DFT results

When Sr3Hg12TeS14 (C2) is calculated with HSE06 with spin-orbit coupling, the HSE06 band-gap energy (SOC included) is 2.07 eV, the VB-edge spin splitting Δv from HSE06 is 8 meV, the HSE06 k-linear spin-splitting coefficient at the VBM is 0.12 eV Å, the Rashba contribution to the spin texture at the valence band edge (HSE06) is 16 %, the proportion of spin along one axis at the top of the valence band (HSE06 functional) is 50 % and the HSE06-calculated overall uniaxial share of spin polarisation at the valence band edge is 50 %.
We ran HSE06 with spin-orbit coupling on CuAu7(SeO3)8 (P-1) and found that its HSE06 band-gap energy (SOC included) is 0.76 eV, its VB-edge spin splitting Δv from HSE06 is 0.000 meV, its HSE06 k-linear spin-splitting coefficient at the VBM is 0.00 eV Å, its Rashba contribution to the spin texture at the valence band edge (HSE06) is 0.00 %, its HSE06 spin splitting at the conduction band minimum is 0.000 meV and its linear-in-k spin-splitting parameter of the conduction band edge from HSE06 is 0.00 eV Å.
As measured, Ru2TiSi (Fm-3m) has a band gap of 0.24 eV (polycrystal). When Ru2TiSi (Fm-3m) is calculated with HSE06 with spin-orbit coupling, the HSE06 band-gap energy (SOC included) is 0.69 eV, the HSE06 valence-band split-off gap Δso is 0.078 eV, the VB-edge spin splitting Δv from HSE06 is 0.000 meV, the HSE06 k-linear spin-splitting coefficient at the VBM is 0.00 eV Å, the Rashba contribution to the spin texture at the valence band edge (HSE06) is 0.00 % and the HSE06 spin splitting at the conduction band minimum is 0.000 meV.
We ran HSE06 with spin-orbit coupling on ordered CdSiSb0.5As1.5 (C2) and found that its HSE06 band-gap energy (SOC included) is 1.08 eV, its VB-edge spin splitting Δv from HSE06 is 15 meV, its HSE06 k-linear spin-splitting coefficient at the VBM is 0.48 eV Å, its Rashba contribution to the spin texture at the valence band edge (HSE06) is 9 %, its proportion of spin along one axis at the top of the valence band (HSE06 functional) is 68 % and its HSE06-calculated overall uniaxial share of spin polarisation at the valence band edge is 66 %.